Computed values

compound & space group & case & theory & V/N [Å³/atom] & lab value \\
\hline
Au$_5$Sn & R32, no. 155 & +1.5% isotropic strain within the (0001) plane & DFT (PBEsol) & 18.1 & unstrained Au5Sn (R32): volume = 17.88 Å³/atom (diffraction) \\
Ga$_2$TeSe$_2$ & P1, no. 1 & - & HSE06 hybrid DFT & 27.8 & Ga2TeSe2 (I41md): volume = 28.26 Å³/atom (diffraction) \\
Hg2SSe & Pmmn & - & MACE-MPA-0 (machine-learned potential) & 23.3 & - \\
La$_4$GeAsSe$_2$ & Cmmm, no. 65 & - & DFT (PBEsol) & 28.1 & - \\